Within DFT-PBEsol, Sc<sub>6</sub>AlGaO (P4<sub>2</sub>/mmc) is found to have a mean atomic volume of 18.3 Å3/atom.

SrPdIn<sub>3</sub>Ga (Cm) (uniaxially strained by -0.5% along [010]) was studied in DFT-PBEsol, where its mean density of states in a window of roughly ±0.4 eV centred on E<sub>F</sub> equals 0.381 states/eV per atom, its E(ε) − E(0) equals 0.154 meV/atom and its σ (uniaxial, tension positive) equals -0.410 GPa.

TiSn3S6Se2 (C2) was studied in DFT-PBEsol, where its ΔE<sub>f</sub> equals -0.57 eV/atom.

Within r²SCAN+D3(BJ), MoF6 (Im-3m) (at 6 GPa) is found to have a lowest q = 0 optical phonon frequency ν<sub>opt</sub> (minus sign if imaginary) of -129.7 1/cm.

Within rSCAN, ScV2 (P6/mmm) is found to have a mean density of states in a window of roughly ±0.2 eV centred on E<sub>F</sub> of 0.818 states/eV per atom and a mean Fermi velocity ⟨v<sub>F</sub>⟩ of 3.177 10⁵ m/s.

Within PET-OMat-S (machine-learned potential), YMnFeSi2 (F222) (at 6 GPa) is found to have a mean atomic volume of 14.7 Å3/atom.

ordered Mg<sub>0.6</sub>Hg<sub>0.4</sub>Se (I-4m2) was studied in DFT-HSE06, where its lattice parameter a equals 4.285 Å, its lattice constant c equals 30.00 Å, its mass density equals 5.237 g/cm3, its nearest-neighbor distance averaged over all atoms equals 2.606 Å, its minimum first-shell distance around Se equals 2.576 Å and its maximum first-shell Se–neighbour separation r<sub>max</sub> equals 2.670 Å.

Within r²SCANh, SrPtSb<sub>2</sub>O<sub>6</sub> (R3) is found to have a calculated band gap of 2.31 eV.

Within OFR2, Li8Ge (I4/mmm) is found to have a mean atomic volume of 17.3 Å3/atom.

C<sub>5</sub>H<sub>5</sub>NO<sub>3</sub> (P-1) was studied in HSE06+D3(BJ) (remark: doubtful), where its average electron effective mass equals 2.88 mₑ.

Within vdW-DF2, SrAgSn (P-62m) is found to have a calculated band gap of 0.00 eV.

Within TASK, TiIrSi (P-62m) is found to have a mean density of states in a window of roughly ±0.2 eV centred on E<sub>F</sub> of 0.510 states/eV per atom.

K<sub>3</sub>Ag<sub>2</sub>AuAs<sub>2</sub> (C2/m) (-2.4% (001) biaxial strain) was studied in HSEsol, where its calculated band gap equals 1.31 eV.

KCu<sub>3</sub>S<sub>2</sub> (R-3m) was studied in DFT-r2SCAN, where its calculated band gap equals 0.26 eV. In the lab, KCu3S2 (C2/m) shows a band gap of 1.46 eV (powder, UV-vis absorption).

CaSn<sub>2</sub>S<sub>3</sub> (I4/mmm) was studied in DFT-PBEsol, where its Hill shear modulus equals 33.29 GPa, its VRH Young's modulus equals 84.39 GPa, its elastic stiffness constant C<sub>11</sub> equals 106.7 GPa, its elastic stiffness constant C<sub>12</sub> equals 58.11 GPa, its elastic stiffness constant C<sub>13</sub> equals 17.06 GPa and its elastic stiffness constant C<sub>33</sub> equals 146.3 GPa.

Within DFT-r2SCAN, Ta<sub>2</sub>MoO<sub>6</sub> (P-31m) is found to have a lattice parameter a of 5.188 Å, a lattice constant c of 4.544 Å, a mass density of 8.682 g/cm3 and a nearest-neighbor distance averaged over all atoms of 2.030 Å.

Cu3Au-type VPt<sub>3</sub> ((001) biaxial strain, ε<sub>∥</sub> = +3%, ε<sub>⊥</sub> = 0) was studied in MEAM (force field), where its E(ε) − E(0) equals 44.10 meV/atom and its average in-plane stress (tensile positive) equals 15.26 GPa.

Pt<sub>3</sub>HfTeSe<sub>7</sub> (P3m1) (P = 1 GPa) was studied in HSEsol, where its calculated band gap equals 0.00 eV.

Within DFT-PBEsol, Hf<sub>5</sub>Ru<sub>3</sub> (P4/mmm) (fixed Ti<sub>5</sub>Ru<sub>3</sub> cell) is found to have a bulk modulus of 347 GPa.

isoferroplatinum (FePt<sub>3</sub>) (P = 2.5 GPa) was studied in DFT-PBEsol (remark: not the ground state), where its mean atomic volume equals 14.3 Å3/atom. Measurements on FePt3 (Pm-3m) at ambient pressure find a volume of 14.42 Å³/atom (diffraction).

MgTaIr2 (Fm-3m) was studied in DFT-PBEsol, where its R at 589 nm equals 46.34 %, its index of refraction n for 589 nm light equals 3.505, its extinction coefficient at 589 nm equals 2.415, its index of refraction n for 193 nm light equals 1.416 and its extinction coefficient at 193 nm equals 2.406.

Zr<sub>2</sub>TiS<sub>4</sub>Se<sub>2</sub> (P3m1) was studied in HSE06+D3, where its calculated lowest direct bandgap equals 0.782 eV.

Sc<sub>2</sub>PtPdGa<sub>2</sub> (P-6m2) was studied in DFT-r2SCAN, where its mean density of states in a window of roughly ±0.2 eV centred on E<sub>F</sub> equals 0.399 states/eV per atom.

Within revTPSS, orthorhombic Ag2BeGeSe4 (Aem2, no. 39) (remark: doubtful: it includes the strain energy of another functional's geometry) is found to have a ΔE relative to the I-4 configuration of 76.67 meV/atom.

C18H10Cl2N2O4 (P21/c) (at 4 GPa) was studied in BEEF-vdW, where its mean atomic volume equals 9.3 Å3/atom. Experimentally, C18H10Cl2N2O4 (P21/c) at ambient pressure has a volume of 10.73 Å³/atom (305 K, diffraction).

Mo<sub>3</sub>VS<sub>8</sub> (P6<sub>3</sub>/mmc) was studied in DFT-PBEsol, where its mean density of states in a window of roughly ±0.4 eV centred on E<sub>F</sub> equals 0.352 states/eV per atom.

Within PET-OMat-S (machine-learned potential), MgCd<sub>2</sub>Zn<sub>3</sub>Te<sub>6</sub> (Cm) (-2.25% (010) biaxial strain) is found to have a mean atomic volume of 31.7 Å3/atom.

Within optB88-vdW, BaZnSb<sub>2</sub> (P4/nmm) is found to have a mean atomic volume of 31.5 Å3/atom.

ordered Rb<sub>0.5</sub>Na<sub>0.5</sub>Mg<sub>0.5</sub>Cd<sub>0.5</sub>Bi (Pmm2) was studied in MACE-MPA-0 (machine-learned potential), where its lowest q = 0 optical phonon frequency ν<sub>opt</sub> (minus sign if imaginary) equals 40.46 1/cm.

Within DFT-PBEsol, Zn4Sn2SeTe5 (P3m1) is found to have a mean density of states in a window of roughly ±0.4 eV centred on E<sub>F</sub> of 0.250 states/eV per atom.

Within DFT (LDA), VNi<sub>3</sub> (P6<sub>3</sub>/mmc) is found to have a ΔE<sub>f</sub> of -0.27 eV/atom.

Rb<sub>2</sub>Si<sub>2</sub>Se<sub>5</sub> (C2/c) (-1.2% (001) biaxial strain) was studied in DFT-PBEsol, where its calculated lowest direct bandgap equals 2.426 eV.